Computed values

At the DFT (r2SCAN) level, a neutral tin vacancy (next to 1 C) in C1 Ge2 Sn3 (P3m1) (supercell of 24 atoms) (remark: doubtful) shows a DOS near EF (about ±0.4 eV) of 0.317 states/eV per atom.

According to DFT-PBEsol, B3 C1 Cr3 V1 (010) (Amm2) (7.3 Å thick layer) (remark: doubtful) has a work function φ of 4.59 eV.

Measurements on ReAg2Cl6 (R-3) find a = 6.573, c = 16.731 Å (293 K, diffraction). At the rev-vdW-DF2 level, ReAg2Cl6 (R-3) shows a unit-cell edge length a of 6.509 angstrom and a lattice parameter c of 16.75 angstrom.

According to rVV10, Ga1 Ge2 Sb1 Te5 (P3m1) has a unit-cell edge length a of 4.272 angstrom and a lattice parameter c of 17.06 angstrom.

According to DFT (LDA), a neutral sulfur antisite on the selenium site (site 2 of 5) in S1 Se5 Sn3 (P3m1) (36-atom cell, μi = μi(pure element)) has a defect formation energy of -0.28 eV.

At the DFT (r2SCAN) level, Mg2 S3 Te3 Zn4 (Cm) shows an enthalpy of formation of -0.89 eV/atom.

At the DFT (LDA) level, CrB-type zirconium monosilicide shows a DOS near EF (about ±0.2 eV) of 0.284 states/eV per atom.

According to AM05, Nb substituting for Te in Fe2TeO6 (P42/mnm) (1 in 4) (remark: not the ground state) has a DOS near EF (about ±0.4 eV) of 0.563 states/eV per atom, a spin polarization around the Fermi energy of -58.40 %, a net spin magnetisation per cell of 25.17 μB and a largest on-site spin moment of 3.665 μB.

According to PBE+D3, neutral interstitial oxygen in Ge3 N8 Sn3 (R3) (28-atom cell, μi = μi(pure element)) (remark: doubtful: it includes the strain energy of another functional's geometry) has a defect formation energy of -0.32 eV.

According to SevenNet-l3i5 (machine-learned potential), Mg1 Pb4 S6 Sn1 (P2/m) (remark: without LO-TO splitting) has an ω_max(Γ) of 258 cm⁻¹.

According to PET-OMat-S+D3(BJ) (machine-learned potential), Al1 As1 Ga1 In3 P4 (Cm) has an enthalpy of formation of -0.28 eV/atom.

In experiments on Ge (Fd-3m), a = 5.66 Å and the density is 5.32 g/cm³ (diamond, 298 K). At the DFT-PBEsol level, diamond-cubic Ge (Fd-3m) shows a unit-cell edge length a of 5.676 angstrom, a density of 5.277 g/cm^3, an average nearest-neighbour interatomic distance of 2.458 angstrom and a shortest distance between non-H atoms of 2.458 angstrom.

At the DFT-PBEsol level, a (001) slab of distrontium cuprate (Sr2CuO3) (Immm) (6.3 Å thick layer) (remark: doubtful) shows a DOS near EF (about ±0.2 eV) of 0.110 states/eV per atom.

As measured, KHF2 (I4/mcm) has a volume of 13.68 Å³/atom (diffraction). According to DFT (r2SCAN), α-KHF2 (I4/mcm) has a mean atomic volume of 13.2 A^3/atom.

According to DFT-PBEsol, As2 Li1 Sn2 (R-3m) has a mean atomic volume of 22.8 A^3/atom.

At the PBE0@PBE level, smithsonite (zinc carbonate) (R-3c) shows a calculated band gap of 6.66 eV.

At the DFT (LDA) level, Co1 Mo1 Ti1 (010) (Ima2) (11.7 Å thick layer) (remark: doubtful: it includes the strain energy of another functional's geometry) shows a γ_surf of 3.01 J/m².

According to PBE+D4, Al1 Ga2 Sb3 (100) (I-4m2) (8.8 Å thick layer) has a CBM depth below vacuum of 3.99 eV.

According to revTPSS, a two-dimensional structure of Ga4 S1 Se3 (Cm) (2 ML) has a calculated Eg (direct) of 1.879 eV.

According to PBE+D3(BJ), manganese disulfide (MnS2) (P-1) (remark: doubtful: the gap is so narrow that the bands may be inverted) has a me* of 3.74 m_0.

According to DFT-PBEsol, full-Heusler Co2FeAl (remark: doubtful: the average over energy may be far from the value at the Fermi level itself, and can even change the other way) has a DOS near EF (about ±0.4 eV) of 0.426 states/eV per atom and a spin polarization around the Fermi energy of -1.73 %.

At the DFT-PBE level, a gallium substitutional on aluminum in Al1 In1 N4 Sc2 (C2/m) (1 of 4 replaced) shows a ΔE_sub of 2.07 eV.

At the SevenNet-l3i5 (machine-learned potential) level, InAlAs2 (P-3m1) shows a mean atomic volume of 21.7 A^3/atom.

At the DFT (LDA) level, Ba1 Ca1 H6 Li2 (Fm-3m) shows a directional harmonic mean hole mass ⟨1/mh*⟩⁻¹ of 0.280 m_0, a G_VRH of 52.17 GPa, an E_Hill of 116.2 GPa, a highest Γ-point phonon frequency of the simulation cell of 1212 cm⁻¹, a Poisson's ratio (Hill) of 0.114 and a longitudinal wave velocity of the polycrystalline aggregate of 6.166 km/s.